Calculated properties

r2SCAN0 run on monocalcium gallate (space group Pna21, orthorhombic) finished: calculated smallest valence-to-conduction band separation at the same k-point = 6.09 eV
rVV10 run on pyrite-type nickel diselenide (space group Pa-3, cubic) finished: lattice constant a = 6.031 angstrom [observed: a = 5.973 Å (C2)]
BLYP run on dolerophanite (copper(II) oxysulfate) finished: lattice constant a = 9.649 angstrom, b = 6.548 angstrom, lattice constant c = 8.082 angstrom, β = 124.59 deg [observed: a = 9.355, b = 6.312, c = 7.628 Å (monoclinic dolerophanite, C2/m setting, x-ray diffraction, on the paper's own axes)]
LC-ωPBE run on S3 Ta1 Tl1 (space group Pnma, orthorhombic), on the r2SCAN structure finished: calculated electronic band gap = 5.41 eV [observed: optical gap 0.78 eV (at an unstated temperature)]
MS2 run on CsMnBr3 (space group P63/mmc) finished: shear modulus (isotropic average) = 6.17 GPa, E_iso = 16.1 GPa, Poisson coefficient ν in the isotropic approximation = 0.307, C11 = 25.1 GPa, C12 = 8.5 GPa, C13 = 5.2 GPa
HSEsol run on NaCl-type silver monofluoride (remark: without LO-TO splitting) finished: ω_max(Γ) = 181 cm^-1 [observed: zone-centre TO phonon 5.1 THz (NaCl structure)]
BEEF-vdW run on gadolinium ferrite perovskite finished: C33 = 252 GPa, C44 = 75.3 GPa, C66 = 97.0 GPa
AM05 run on hcp scandium (space group P63/mmc, hexagonal) finished: net magnetic moment μ = 0.00 μB per atom
MS2 run on C15 LuIr2 finished: atomic volume = 17.1 Å³ per atom [observed: volume 17.18 Å³/atom (diffraction)]
revPBE+D3 run on B2 ScAg finished: lattice constant a = 3.363 angstrom [observed: a = 3.412 Å (experimental lattice constant quoted from earlier work)]
revPBE+D3 run on Cs1 Gd1 Te3 Zn1 (space group Cmcm, orthorhombic) finished: atomic volume = 35.0 Å³ per atom [observed: volume 35.98 Å³/atom (153 K, diffraction)]
PBEsol run on K1 Sb1 (space group P21/c, monoclinic) finished: lattice constant a = 7.126 angstrom, b = 6.942 angstrom, lattice constant c = 13.296 angstrom [observed: a = 7.156, b = 6.917, c = 13.355 Å (diffraction, on the paper's own axes)]
B3LYP run on lead(II) metasilicate (space group P2/c, monoclinic) finished: lattice constant a = 11.474 angstrom, b = 7.204 angstrom, lattice constant c = 13.304 angstrom, β = 119.83 deg [observed: a = 11.195, b = 7.037 Å (single crystal, single-crystal X-ray diffraction, on the paper's own axes)]
r²SCAN run on KB6 (space group Pm-3m) finished: ΔEf = -0.08 eV/atom
RPBE run on layered perovskite distrontium titanate (remark: of the electrons alone, at long wavelengths) finished: refractive index = 2.22, birefringence δ = 0.0727
PBE+D3 run on palmierite-type barium orthovanadate (remark: the highest of several in any direction) finished: νLO(Γ) = 911 cm^-1
vdW-DF2 run on osmium sesquisilicide (space group Pbcn, orthorhombic) finished: calculated smallest valence-to-conduction band separation at the same k-point = 0.82 eV [observed: band gap 2.3 eV (direct, approximate)]
vdW-DF-cx run on RbInS2 (space group C2/c) finished: lattice constant a = 11.074 angstrom, b = 11.074 angstrom, lattice constant c = 15.662 angstrom, β = 100.20 deg [observed: a = 11.065, b = 11.064, c = 15.58 Å (single crystal, 153 K, single-crystal X-ray diffraction, on the paper's own axes)]
MS2 run on sylvanite (AgAuTe4) (remark: without LO-TO splitting) finished: ω_max(Γ) = 175 cm^-1 [observed: highest zone-centre phonon 158 cm⁻¹ (300 K, polarized Raman)]
HSE06 run on Cu2 Rb2 S4 Ti1 (space group P42/mcm, tetragonal) finished: calculated electronic band gap = 2.63 eV [observed: band gap 2.19 eV (optical absorption)]
revPBE+D3 run on MnP-type nickel monosilicide finished: bulk modulus = 181 GPa [observed: bulk modulus 165 GPa (powder, 300 K, synchrotron X-ray diffraction in a diamond anvil cell)]
MS2 run on Ca3Al2Si3O12 (space group Ia-3d) finished: sound velocity, longitudinal = 9.28 km/s, transverse sound velocity = 5.43 km/s, Debye temperature TD = 822 K [observed: longitudinal speed of sound 9.29 km/s (grossular garnet, 300 K, isotropic average from elastic moduli), transverse speed of sound 5.43 km/s (grossular, 298 K, Voigt-Reuss-Hill average), Debye temperature 819 K (298 K, from elastic constants)]
BEEF-vdW run on strontianite (strontium carbonate) finished: shear modulus (isotropic average) = 27.9 GPa, E_iso = 71.2 GPa, Poisson coefficient ν in the isotropic approximation = 0.277, C11 = 66.8 GPa, C12 = 25.5 GPa, C13 = 34.8 GPa [observed: shear modulus 31 GPa (Brillouin scattering)]
QSGW run on LBO (LiB3O5) (space group Pna21), on the r2SCAN structure finished: calculated electronic band gap = 11.60 eV [observed: band gap 7.75 eV (298 K, direct)]